Simulation summary

- CaZrP (P4/nmm): PET-OMAD-S (machine-learned potential) bulk elastic modulus 67 GPa
- NbGa (I4_1/amd), (001) surface, 19.7 Å thin film: r2SCAN+D3(BJ)-ATM DOS within ~0.2 eV of EF 0.521 states/eV per atom
- Li4CuNCl2 (Immm), (100) surface, 7.2 Å film: DFT-PBEsol surface energy σ 0.90 J m⁻²
- Cs2FeNiC6N6 (Fm-3m): r2SCAN+rVV10 calculated largest Eg near the Fermi energy 3.133 eV, calculated electronic gap between occupied and empty levels 3.133 eV
- SrHN (Pnma), (010) surface, 5.8 Å film: PET-MAD-S 1.6 (machine-learned potential) surface energy σ 0.96 J m⁻²
- BaMgGe (P4/nmm): PET-OMAD-S (machine-learned potential) stiffness matrix element C44 17.35 GPa, Hill-averaged Poisson ratio 0.216, isotropic aggregate VP 3.651 km/s, transverse wave speed cT in a polycrystalline solid 2.197 km/s, elastic Debye temperature θD 238.5 K
- TaNb2C2 (R-3m), (11-20) surface, 6.3 Å thin film: rev-vdW-DF2 vacuum work function 3.78 eV
- PdN2O6 (P2_1/c), atomically thin sheet, 2 layers thick: v2-sregTM hole conductivity effective mass (directional harmonic mean) 3.114 m_0
- CuZn3Ga (Cmcm): HISS calculated band gap 0.00 eV
- Sc2VPt9 (P4/mmm), neutral Pt-on-Sc antisite, 24-atom cell, from the pure elements: PET-OMat-S (machine-learned potential) ΔEf 4.08 eV
- Ca2Cu2PAs (P-6m2), (11-20) surface, 4.1 Å thin film: BEEF-vdW surface energy σ 0.93 J m⁻²
- KAsF6 (C2/m), (001) surface, 8.4 Å film: HSE12 ionization energy 12.17 eV
- Ti2Ta (P2_1/m), titanium-site silver (site 1 of 8), 1 in every 32 substituted: DFT-PBEsol substitutional energy 0.10 eV
- double perovskite Ca2CrSbO6: HSE12s net magnetic moment μ 0.30 Bohr magnetons per atom [observed: saturation moment per atom 0.235 μB (polycrystal, 2 K, magnetization)]
- LuMnRuSi2 (I-4m2): DFT-r2SCAN transverse wave speed cT in a polycrystalline solid 3.245 km/s, elastic Debye temperature θD 428.1 K
- Ti3S2SeTe3 (R3): r2SCAN+D3(BJ) calculated band gap 0.00 eV